First-principles data

- HInO2 (100) surface (space group Pmn2_1, No. 31), 10.0-Å-thick slab: LAK ionization potential 6.75 eV
- NaLiTi2O4 (010) surface (space group C2/m, No. 12), 4.4-Å-thick slab: LDA (remark: doubtful: it includes the strain energy of another functional's geometry) surface energy 1.75 J/m²
- w-indium(III) nitride (10-10) surface, 9.3-Å-thick slab: HSEsol ionization potential 5.76 eV
- LaYO3 (lanthanum yttrium oxide) (space group P2_1/m, No. 11): GGA-PBE static permittivity 23.0 [observed: LaYO3 (Pnma): static permittivity = 29 (film, La2O3 and Y2O3 combined 1:1)]
- GaAlN2 (space group P3m1, No. 156): r²SCAN+D3(BJ) volume 10.8 Å³ per atom
- TaCu (space group R-3m, No. 166), neutral Cu-on-Ta antisite defect (CuTa), 32 atoms per supercell: PW91 density of states within about 0.4 eV of the Fermi level 0.725 states/eV per atom
- tetragonal germanium oxide (101) surface, 12.1-Å-thick slab: r²SCAN electron affinity 5.15 eV
- B20 CoGe (space group P213): GGA-PBE volume 12.4 Å³ per atom
- ScInN2 (space group R-3m, No. 166), neutral Sc vacancy defect (VSc), +2% equibiaxial strain in (0001) ∥ cubic {111}, supercell size: 28 atoms: GGA-PBEsol (remark: doubtful: the moment doesn't fit the electron count, so bands are partly filled on this k-mesh) net spin moment of the cell 0.849 μB, largest spin moment on one atom 0.055 μB
- CdI2-type platinum diselenide, 2D form, 1L nanosheet: PBE+D3(BJ) ionization potential 5.65 eV
- SnSe2, neutral Sn vacancy in a sheet, 36-atom cell: GGA-PBE height between the outermost atoms 4.168 Å, mean outward shift of the defect site's first shell of neighbours -0.269 Å, largest shift of a host atom 1.134 Å
- 3R-MoSSe (space group R3m, No. 160): HSE theoretical smallest direct gap 2.033 eV
- rock-salt cadmium(II) sulfide (space group Fm-3m, No. 225): GGA-PBEsol density 6.077 g/cm³, mean distance to the nearest neighbour 2.703 Å, mean distance from Cd to its 6 nearest neighbours 2.703 Å [observed: CdS (wurtzite, zincblende): density = 4.82 g/cm³ (300 K)]
- chalcopyrite silver gallium telluride (110) surface, 6.7-Å-thick slab: GGA-PBE (remark: doubtful: it includes the strain energy of another functional's geometry) surface energy 0.22 J/m²
- Co2FeSi (space group Fm-3m, No. 225): GGA-PBE lattice constant a 5.620 Å [observed: a = 5.64 Å (298 K)]
- GaAlB4N6 (space group Cm), Sn substituting for Al, 1 in 6: r²SCAN+rVV10 (remark: doubtful: it includes the strain energy of another functional's geometry) substitution energy 8.42 eV
- LaYH2O4 (space group Pm, No. 6), neutral H self-interstitial (H_i), 32-atom supercell, elemental reference states: revPBE (remark: doubtful: it includes the strain energy of another functional's geometry) defect formation energy 2.35 eV
- ScBiSb2Te6, Pb substituting for Sb (site 1 of 2) in a sheet, 1 in 4: GGA-PBEsol lattice constant a 4.222 Å, lattice constant b 7.402 Å, height between the outermost atoms 7.340 Å, mean distance from the doped site to its 6 nearest neighbours 3.139 Å, change in area per atom 0.596 %
- B3PAsSb (11-20) surface (space group P3m1, No. 156), 3.4-Å-thick slab: PET-MAD-S 1.6 (machine-learned potential) surface energy 1.04 J/m²
- TiNbO4 (100) surface (space group I-4m2, No. 119), 7.8-Å-thick slab: PBE+U density of states within about 0.2 eV of the Fermi level 0.160 states/eV per atom
- ScGaAlN3 (space group Imm2, No. 44), neutral Ga vacancy defect (VGa), 30-atom supercell, elemental reference states: r²SCAN+rVV10 (remark: doubtful: it includes the strain energy of another functional's geometry) defect formation energy 5.67 eV
- InGaSSe (space group P3m1, No. 156), 2D form, 2L: PBE+D3(BJ) cleavage energy 0.30 J/m²
- Ti2WSi6 (001) surface (space group C222, No. 21), 12.9-Å-thick slab: r²SCAN work function 3.73 eV
- 2H-niobium diselenide, 2D form, 3L: rev-vdW-DF2 work function 5.82 eV [observed: NbSe2 (P63/mmc): work function = 5.9 eV]
- Rb2CdCl4 (space group I4/mmm): MS2 theoretical band gap 3.69 eV
- CuPt-ordered InAlP2 (11-20) surface (space group R3m, No. 160), 8.0-Å-thick slab: LDA electron affinity 4.36 eV
- wurtzite BeO (space group P63mc), neutral Be vacancy, under +2.4% of biaxial strain in the (0001) plane, 36-atom cell, Be-rich: GGA-PBE defect formation energy 8.32 eV
- CsGaS2-mC16 (space group C2/c, No. 15), neutral Ga vacancy defect (VGa), 32 atoms per supercell: GGA-PBE largest spin moment on one atom 0.228 μB
- HfTi3N2 (space group Pmn2_1, No. 31), C-on-N substitution (CN) (next to 2 Hf and 4 Ti), with 25% carbon: WC density of states within about 0.4 eV of the Fermi level 0.555 states/eV per atom
- LiAuO2 (space group C2/c), Co substituting for Au, 12.5% Co: GGA-PBEsol lattice constant a 10.84 Å, lattice constant b 3.871 Å, lattice constant c 5.298 Å, mean distance from the doped site to its 4 nearest neighbours 1.815 Å, change in volume per atom -2.197 %
- In3Al3P2Sb4 (space group P3m1, No. 156), Si-on-P substitution (SiP) (next to 4 Al), with 16.7% silicon: GGA-PBE theoretical gap between filled and empty levels 0.000 eV
- In3Al2GaSb6 (space group C2, No. 5): GGA-PBEsol energy of mixing from InGaSb2 and InAlSb2 in the P-4m2 structure 0.938 meV/atom